First-principles data

Q: What does PBE give for ZrO2 (Pca21)?
A: The shear modulus is 94 GPa and the Young's modulus is 241 GPa.
When ZrO2 (P21/c) is measured, the Young's modulus is 244 GPa (powder, compiled measurements extrapolated to zero porosity). When ZrO2 (monoclinic, P21/c) is measured, the shear modulus is 97 GPa (polycrystal, extrapolated to zero porosity).